| Crystal | Symmetry | System | Functional | Result | expt. |
|---|---|---|---|---|---|
| Y3MoO6(12-32) slab | R-3 | - | r²SCAN+U | E_surf 1.61 J/m² | - |
| LaV3O9 | C2221 | - | r2SCAN meta-GGA | magnetization M 0.00 μB per atom | - |
| CrNiP(112) slab | Pnma | - | r2SCAN meta-GGA | E_surf 1.63 J/m² | - |
| olivine-type lithium nickel phosphate | - | - | PBEsol+DMFT at 600 K | fractional character of one magnetic ion type at the poorer band-gap edge from DMFT 69 % | - |
| CaInO2Cl | C2/m | - | HSE06 hybrid DFT | theoretical energy band gap 4.35 eV | - |
| hafnium silicate(310) slab | I41/amd | - | r2SCAN meta-GGA | E_surf 1.40 J/m² | - |
| Rb3Au2Br | I4/mmm | - | r2SCAN meta-GGA | cell volume per atom 42.0 Å^3/atom | - |
| Ca2BeN2(110) slab | I4/mmm | - | r2SCAN meta-GGA | E_surf 0.77 J/m² | - |
| SrAl2As2O7 | R-3 | - | r2SCAN meta-GGA | bulk modulus K 73 GPa | - |
| calcite-type aluminum orthoborate | - | - | r2SCAN meta-GGA | cell volume per atom 7.9 Å^3/atom | volume 7.91 Å³/atom (diffraction) |
| calcium hydride(111) slab | Fm-3m | - | r2SCAN meta-GGA | E_vac − E_VBM 4.09 eV | - |
| MnCoB3 | Cmcm | u: 6.9, double counting: fixed, bands: r2scan, kelvin: 600 | r²SCAN+DMFT at 600 K with U = 6.9 eV and a fixed double counting, paramagnetic | DMFT-calculated electronic gap of the paramagnet 0.0 eV; largest screened local moment along one axis from paramagnetic DMFT 1.45 μ_B; maximum instantaneous local moment along a single axis (DMFT) 2.28 μ_B | - |
| germanium ditelluride | I-42d | - | r²SCAN+rVV10 | enthalpy of formation -0.02 eV per atom | - |
| Cs2Ba2O3 | P21/c | - | r2SCAN meta-GGA | cell volume per atom 27.8 Å^3/atom | - |
| Ti2TcHg | P4/mmm | - | r2SCAN meta-GGA | magnetization M 0.00 μB per atom | - |
| Fe2TcAl(311) slab | Fm-3m | - | r2SCAN meta-GGA | work function φ 4.25 eV | - |